| compound | space group | functional | mean atomic volume [Å³ per atom] | measured |
|---|---|---|---|---|
| Na$_{2}$ZnP$_{2}$O$_{7}$ (sodium zinc pyrophosphate) | P4$_{2}$/mnm, No. 136 | r2SCAN | 12.7 | volume 12.65 Å³/atom (diffraction) |
| Mg$_{9}$Sb$_{2}$AsN$_{3}$ | P$\bar{3}$m1, No. 164 | r²SCAN+rVV10 | 15.8 | - |